tetragonal HfNbO4 in P-4m2 was studied in DFT-LDA, where its calculated band gap equals 0.00 eV.

ferroelectric orthorhombic ZrO$_2$ was studied in DFT-LDA, where its calculated band gap equals 3.82 eV. When ZrO2 (P21/c) is measured, the band gap is 5.5 eV.

tetragonal Ti$_2$Pt$_2$SiGe in P$\bar{4}$m2 (-1.6% biaxial strain in the (001) plane) was studied in DFT (PBE), where its lattice constant a equals 4.133 Å, its lattice constant c equals 12.14 Å, its density equals 9.400 g/cm³, its mean distance to the nearest neighbour equals 2.553 Å, its shortest distance from Pt to its first shell of neighbours equals 2.531 Å and its longest distance from Pt to its first shell of neighbours equals 2.596 Å.

trigonal HfSi$_3$C$_2$Ge$_2$ in P3m1 was studied in DFT (PBE), where its density of states within about 0.2 eV of the Fermi level equals 0.275 states/eV per atom.

rhombohedral Y$_2$Pt$_2$BiSb in R3m was studied in PET-OMat-S (machine-learned potential), where its lowest optical phonon at the zone centre (negative if imaginary) equals 61.39 cm⁻¹.

monoclinic Sc$_2$InAl$_2$N$_5$ in C2/m was studied in DFT (PBE) (remark: doubtful), where its hole mass (harmonic mean over directions) equals 0.561 m_e.

orthorhombic RuCoNi$_2$Si$_8$ in Cmmm (at 8 GPa) was studied in DFT (PBE), where its volume equals 13.0 Å³ per atom.

Mg3PAs in Cmme was studied in DFT (PBEsol), where its formation energy equals -0.46 eV per atom.

low quartz (SiO$_2$) (+2% biaxial strain in the (0001) plane) was studied in non-SCC DFTB (tight binding), where its lowest optical phonon at the zone centre (negative if imaginary) equals 96.82 cm⁻¹.

GaP in F-43m (on the lattice of GaAs) was studied in HSE06@PBE, where its calculated band gap equals 1.25 eV. As measured, GaP (F-43m) has a band gap of 2.25 eV (p-type).

Within DFT (PBEsol), MnNiAsBr in P3m1 is found to have a volume of 17.0 Å³ per atom.

Within MACE-MPA-0 (machine-learned potential), orthorhombic Pb$_2$TiSnO$_6$ in Pmm2 (+2.25% shear strain between [100] and [001]) is found to have an energy relative to the unstrained cell of -1.113 meV/atom and a shear stress of 0.250 GPa.

monoclinic SnSi$_3$CGe$_3$ in Cm (+1% uniaxial strain along [100]) was studied in GFN1-xTB (tight binding), where its energy relative to the unstrained cell equals 0.694 meV/atom and its uniaxial stress, positive in tension equals 1.103 GPa.

tetragonal Na$_4$SrTe$_2$F$_2$ in P4/mmm was studied in HSE06@PBE, where its calculated band gap equals 1.40 eV.

Sc2GeSiO7 in Cm was studied in DFT (PBE) (remark: doubtful), where its hole mass (harmonic mean over directions) equals 3.063 m_e.

CsCl-type SnSb in Pm-3m was studied in PET-OMAD-S (machine-learned potential), where its volume equals 26.0 Å³ per atom. Measurements on SnSb (Fm-3m) find a volume of 28.79 Å³/atom (diffraction).

orthorhombic MgAl$_3$ in Cmmm (+1.5% biaxial strain in the (001) plane) was studied in PBE+D4, where its density of states within about 0.2 eV of the Fermi level equals 0.374 states/eV per atom and its mean in-plane stress, positive in tension equals 1.482 GPa.

rhombohedral Sc$_2$InGaO$_6$ in R32 (R32 order with 0% unlike pairs) was studied in DFT (PBE), where its energy relative to the R3 order equals 0.534 meV/atom.

NbZrV2Si4 in Pmm2 was studied in SCAN, where its calculated band gap equals 0.00 eV.

Li3Cl2Br in P-6m2 was studied in PBE+D3(BJ), where its calculated band gap equals 4.86 eV.

Within DFT (PBEsol), NbMoN2 in P-3m1 (+3% biaxial strain in the (0001) plane, other dimensions held) is found to have a density of states within about 0.2 eV of the Fermi level of 0.482 states/eV per atom, an energy relative to the unstrained cell of 43.48 meV/atom and a mean in-plane stress, positive in tension of 22.02 GPa.

Within MACE-MPA-0 (machine-learned potential), rhombohedral CsBiO$_2$ in R$\bar{3}$m is found to have a bulk modulus of 60 GPa.

monoclinic AgCu$_7$O$_4$ in C2/m (+3% biaxial strain in the (001) plane) was studied in DFT (PBEsol), where its hole mass (harmonic mean over directions) equals 0.875 m_e, its energy relative to the unstrained cell equals 3.073 meV/atom and its mean in-plane stress, positive in tension equals 1.282 GPa.

trigonal In$_3$Al$_3$N$_5$P in P3m1 (-0.75% biaxial strain in the (0001) plane) was studied in r2SCAN meta-GGA, where its volume equals 14.3 Å³ per atom.